Compound; Symmetry; Method; Volume [Å³/atom]; experiment
KPt3P; #99; PBEsol; 17.7; -
LaDyO3; #156; r2SCAN; 15.0; -
MgAg3; #123; r2SCAN; 17.5; MgAg3 (Pm-3m): volume = 17.34 Å³/atom (diffraction)
MgBe5N4; #160; r2SCAN; 7.2; -